Computed values

SnThPo (P4/nmm, #129) by r2SCAN+rVV10 => incompressibility 72 GPa
Cu2Tl2SiSe4 (I222, #23) by the learned potential PET-MAD, at its own relaxed structure and not DFT's => equilibrium volume predicted by a machine-learned interatomic potential 24.53 Å³/atom, formation energy from a machine learning potential at its own optimized geometries -0.395 eV per atom, formation energy with respect to competing phases, with relaxations and energies from the same ML interatomic potential 51 meV per atom
sodium chromate(VI) (Cmcm, #63) by hybrid DFT (HSE06) => computed electronic band gap 4.28 eV
PdRb2S3 (C2/c, #15) by optB86b-vdW => theoretical density 3.76 g cm⁻³, energy relative to competing phases 13 meV per atom
beta-V2O5 (P21/m) by hybrid DFT (HSE06) => computed electronic band gap 2.89 eV [lab value: V2O5 (orthorhombic Pmmn): optical gap 2.08 eV (powder, 300 K, UV-vis diffuse reflectance)]
GaLiBr3 (P21/m, #11) by r2SCAN+rVV10 => average volume per atom 26.5 Å³/atom
Hg2TlLi3Te4 (P-3m1, #164) by hybrid DFT (HSE06) => computed minimum vertical gap between the valence and conduction bands 0.61 eV
NbMgNa3O5 (P-1, #2) by hybrid DFT (HSE06) => computed minimum vertical gap between the valence and conduction bands 5.12 eV
disilicon dinitride oxide (Pnma, #62) by hybrid DFT (HSE06) => computed electronic band gap 6.46 eV
YBCO (Ba2YCu3O7) by DFT (r2SCAN) => theoretical density 6.43 g cm⁻³, energy relative to competing phases 9 meV per atom, cohesive energy 5.12 eV per atom, electronic density of states at the Fermi level N(EF) 0.19 per eV per atom [lab value: density 6.37 g/cm³ (theoretical density of ideal crystal)]
LuLiTe2 (R-3m, #166) by hybrid DFT (HSE06) => E_f -1.45 eV per atom
Pb2Rh (I4/mcm, #140) by DFT (r2SCAN) => theoretical density 12.90 g cm⁻³, energy relative to competing phases 7 meV per atom, electronic density of states at the Fermi level N(EF) 0.50 per eV per atom
Mn2O3 (P21/c) by DFT (r2SCAN) => theoretical density 4.94 g cm⁻³, energy relative to competing phases 58 meV per atom, cohesive energy 5.01 eV per atom [lab value: Mn2O3 (phase not stated): density 4.89 g/cm³ (298 K), cohesive energy 4.71 eV per atom (heats of formation)]
FeRe2O8 (C2/m) by r2SCAN+U (remark: the magnetic order is undecided) => total magnetic moment per atom 0.12 Bohr magnetons per atom
Na4Fe2BeAs4 (I-42m) by r2SCAN+rVV10 => average volume per atom 19.8 Å³/atom
BaXeF8 (P422, #89) by hybrid DFT (HSE06) => average volume per atom 15.0 Å³/atom
Co4MnY (P6/mmm, #191), transition: Curie by PBE force theorem, Monte Carlo => TC (magnetic force theorem) 985 K
CrAl3O6 (R3, #146) by r2SCAN+U => theoretical density 4.31 g cm⁻³, energy relative to competing phases 16 meV per atom
Mn2CO3F2 (C2, #5) by DFT (r2SCAN) => site magnetic moment (max.) 4.03 μ_B, magnetic polarization J 0.00 T, magnetic energy difference ΔE = E_other − EFM (lowest-energy other order) -36 meV per magnetic atom
Cd3Lu4O9 (C2/m, #12) by DFT (r2SCAN) => total magnetic moment per atom 0.00 Bohr magnetons per atom
OsReDy2B4 (Pmc21, #26) by DFT-PBE (remark: 4f moments left out) => total magnetic moment per atom 0.00 Bohr magnetons per atom
Pb2VO3F3 (Cm) by DFT (r2SCAN) => average volume per atom 13.4 Å³/atom
AuLiCl2 (R-3m, #166) by r2SCAN+rVV10 => theoretical density 5.55 g cm⁻³
lithium metatitanate (Cmcm, #63) by DFT-PBE => average volume per atom 10.6 Å³/atom [lab value: Li2TiO3 (C2/c): volume 8.86 Å³/atom (diffraction)]
Fe7LaBa (R-3m, #166), transition: Curie by PBE force theorem, Monte Carlo => TC (magnetic force theorem) 879 K
Mn2CoGe2 (P21/m) by DFT (r2SCAN) => average volume per atom 14.4 Å³/atom
Ta2SiTe2 (R3m, #160) by DFT (r2SCAN) => average volume per atom 24.9 Å³/atom
ReCl4 (Fdd2) by r2SCAN+rVV10 => computed electronic band gap 1.13 eV
InNbP2O8 (C2/m, #12) by hybrid DFT (HSE06) => computed electronic band gap 2.73 eV
Cu2Eu2NaP3 (R-3m, #166) by DFT-PBE => total magnetic moment per atom 1.59 Bohr magnetons per atom
SbAs3O2S3 (P21/m, #11) by r2SCAN+D4 => E_f -0.54 eV per atom
HgRbCs2F5 (I4/mcm, #140) by DFT (r2SCAN) => computed minimum vertical gap between the valence and conduction bands 2.60 eV